DFT results

We ran DFT-PBEsol on TaBiCa$_2$O$_6$ (P2$_1$/c, No. 14) (at 8 GPa) and found that its cell volume per atom is 12.9 Å3/atom.
We ran PBE+D3 on Cd$_2$LaKO$_4$ (P4/mmm, No. 123) (+1% uniaxial strain along [100], other dimensions held) and found that its DOS near E$_F$ (about ±0.2 eV) is 0.084 states/eV per atom.
We ran DFT-PBE on HgTi$_2$N$_2$ (P4mm, No. 99) (at 15 GPa) and found that its DOS near E$_F$ (about ±0.2 eV) is 0.397 states/eV per atom.
We ran SevenNet-l3i5 (machine-learned potential) on CdHgSeTe (Pmm2, No. 25) (on the lattice of HgZnSeTe) (remark: without LO-TO splitting) and found that its highest phonon wavenumber at q = 0 (without LO–TO splitting) is 196 cm⁻¹.
We ran DFT-PBE on KCsNO$_8$I (I$\bar{4}$m2, No. 119) (+2.4% uniaxial strain along [110]) and found that its mean strain normal to the load axis is -0.869 %.
We ran PBE+D3(BJ) on ZrHfCl$_8$ (P2, No. 3) (-0.75% biaxial strain in the (001) plane) (remark: doubtful) and found that its average electron effective mass is 5.62 m_0.
When rocksalt VC is calculated with MS2, the DOS near E$_F$ (about ±0.2 eV) is 0.544 states/eV per atom and the Fermi-surface average of v$_F$ is 4.851 10⁵ m/s.
We ran GFN1-xTB (tight binding) on WMoS$_4$ (P$\bar{6}$m2, No. 187) (+2% biaxial strain in the (0001) plane) (remark: doubtful: it relaxed to a cell whose proportions differ from the given one's by over 8%; without LO-TO splitting) and found that its highest phonon wavenumber at q = 0 (without LO–TO splitting) is 431 cm⁻¹.
When Sn$_2$CGe (P$\bar{4}$m2, No. 115) is calculated with DFT-PBE (remark: doubtful: it includes the strain energy of another functional's geometry), the ΔE$_f$ is 0.63 eV per atom.
We ran rev-vdW-DF2 on Nb$_3$WS$_7$Se (P3m1, No. 156) (at 1.5 GPa) (remark: doubtful) and found that its DOS near E$_F$ (about ±0.4 eV) is 0.532 states/eV per atom.
When half-Heusler BiNiLu is calculated with PBE0, the calculated direct band gap is 1.659 eV.
When W$_2$HfN$_3$ (P2/m, No. 10) is calculated with DFT-r2SCAN (remark: doubtful), the ΔE$_f$ is -0.52 eV per atom.
We ran SevenNet-l3i5 (machine-learned potential) on InAuO (P4/mmm) (remark: doubtful: it relaxed to a cell whose proportions differ from the given one's by over 8%) and found that its cell volume per atom is 17.0 Å3/atom.
We ran DFT-r2SCAN on InSc$_2$N$_3$ (P$\bar{3}$m1, No. 164) (-2% uniaxial strain along [0001]) and found that its static relative permittivity is 39.4.
In the lab, AuSb2 (Fm-3m) shows a volume of 24.57 Å³/atom (diffraction). We ran DFT (LDA) on AuSb$_2$ (Fm$\bar{3}$m, No. 225) and found that its cell volume per atom is 25.7 Å3/atom.
When a two-dimensional structure of MoSe$_2$ (-1% biaxial strain in its plane) is calculated with revPBE, the E$_{vac}$ − E$_{VBM}$ is 5.31 eV.
When ZnSn$_2$MgO$_4$ (P4/nmm, No. 129) is calculated with rVV10, the a is 3.918 Å, the lattice parameter c is 16.21 Å, the density is 5.218 g/cm³ and the average nearest-neighbour interatomic distance is 2.088 Å.
We ran DFT-r2SCAN on ZnMgO$_2$ (C2/m, No. 12) and found that its cell volume per atom is 9.5 Å3/atom.
We ran DFT-r2SCAN on Ge7C5 (R3) and found that its ΔE$_f$ is 0.54 eV per atom.
When Al$_2$WTi (Pmmm, No. 47) is calculated with MACE-MPA-0 (machine-learned potential) (remark: without LO-TO splitting), the highest phonon wavenumber at q = 0 (without LO–TO splitting) is 360 cm⁻¹.
We ran DFT-r2SCAN on WV$_4$TaC$_6$ (P$\bar{6}$, No. 174) (+0.8% biaxial strain in the (0001) plane) and found that its DOS near E$_F$ (about ±0.4 eV) is 0.836 states/eV per atom, its strain energy is 2.425 meV per atom and its mean biaxial stress (tension positive) is 4.840 GPa.
We ran DFT-PBE on Mo3C2P (R32) (+2% biaxial strain in the (0001) plane) and found that its cell volume per atom is 12.2 Å3/atom.
When RbCd4P3 (R-3m) is calculated with DFT-PBEsol, the cell volume per atom is 24.5 Å3/atom.
When NiAgAsCl (R3m, No. 160) is calculated with DFT (LDA), the ΔE$_f$ is -0.19 eV per atom.